Computed values

According to DFT-PBE, SrEu2Ti2O7 (space group I4/mmm) has an energy of formation of -3.11 eV/atom.
At the r2SCAN+U level, HeFe2F6 (space group Fm-3m) shows an energy of formation of -2.33 eV/atom.
According to r2SCAN+rVV10, LiCdI3 (space group P-3m1) has an energy of formation of -0.91 eV/atom.
According to DFT-PBE, Ca4Be5B2N8 (space group P1) (no spin) has an energy of formation of -1.05 eV/atom.
According to r2SCAN+U, Sr2FeTaO6 (space group P4/mmm) has an energy of formation of -2.97 eV/atom.
According to rev-vdW-DF2, BiSbTe3 (space group R3m) has an energy of formation of -0.16 eV/atom.
Measurements on V2O3 (hexagonal, R-3c) find a formation enthalpy of -1218.8 kJ/mol (298 K). According to r2SCAN+U+rVV10, monoclinic V2O3 has an energy of formation of -2.53 eV/atom.
At the r2SCAN+rVV10 level, Rb4RaU3O12 (space group Cm) (no spin) shows an energy of formation of -2.99 eV/atom.
At the DFT-r2SCAN level, NbSCl (space group R3m) shows an energy of formation of -1.44 eV/atom.
At the DFT-r2SCAN level, Mn2OCl2 (space group P-3m1) shows an energy of formation of -1.62 eV/atom.
According to DFT-PBE, TlBiP2S6 (space group P21) has an energy of formation of -0.35 eV/atom.
According to DFT-PBE, Pd3VTe4 (space group P-43m) has an energy of formation of -0.32 eV/atom.
According to DFT-r2SCAN, Li2HfF6 (space group P-31m) has an energy of formation of -3.71 eV/atom.
According to DFT-r2SCAN, CaFeF5 (space group C2/c) has an energy of formation of -3.30 eV/atom.
According to DFT-r2SCAN, YSc2Si2 (space group P42/mnm) has an energy of formation of -0.78 eV/atom.
Measurements on CuF2 (P21/c) find a formation enthalpy of -539.74 kJ/mol, or -1.8647 eV/atom (298 K). At the r2SCAN+rVV10 level, monoclinic CuF2 (space group P21/c) shows an energy of formation of -1.85 eV/atom.
Experimentally, Mg(NO3)2 (Pa-3) has a formation enthalpy of -188.72 kcal/mol (298 K). According to PBE0, Mg(NO3)2 (space group Pa-3) has an energy of formation of -0.87 eV/atom.
At the DFT-r2SCAN level, K3Ta2W2O12 (space group P4/mmm) shows an energy of formation of -2.63 eV/atom.
Experiment gives BiSI (Pnma) a formation enthalpy of -121.7 kJ/mol (powder, 298 K, EMF of concentration cells). At the DFT-PBE level, BiSI (space group Pnma) shows an energy of formation of -0.42 eV/atom.
According to r2SCAN+rVV10, RbWMo2S3 (space group Pm) has an energy of formation of -0.87 eV/atom.
According to DFT-r2SCAN, K3Sb3O8 (space group P-3m1) has an energy of formation of -1.52 eV/atom.
At the r2SCAN+rVV10 level, Cd2AuInTe4 (space group I-42m) shows an energy of formation of -0.37 eV/atom.
According to DFT-r2SCAN, W4CoSi (space group I422) has an energy of formation of -0.06 eV/atom.
At the DFT-r2SCAN level, ZnIn3AsSe4 (space group P1) shows an energy of formation of -0.67 eV/atom.
Experiment gives CuS (covellite, P63/mmc) a formation enthalpy of -53.1 kJ/mol (298.15 K). According to DFT-PBE, CuS (space group I4/mmm) has an energy of formation of 0.00 eV/atom.
At the r2SCAN+D4 level, La2I2Br (space group C2/m) shows an energy of formation of -1.58 eV/atom.
At the DFT-PBE level, BaMgO2 (space group R-3m) shows an energy of formation of -2.27 eV/atom.
At the r2SCAN+rVV10 level, In4As2Se3 (space group Imm2) shows an energy of formation of -0.52 eV/atom.
According to DFT-r2SCAN, Cr2S2Cl (space group Pnma) has an energy of formation of -1.09 eV/atom.
At the DFT-PBE level, YPtP (space group P63/mmc) shows an energy of formation of -1.37 eV/atom.
At the DFT-r2SCAN level, CuFeSe2 (space group P-42m) shows an energy of formation of -0.36 eV/atom.
At the DFT-r2SCAN level, GeNb2O7 (space group P2/c) shows an energy of formation of -2.52 eV/atom.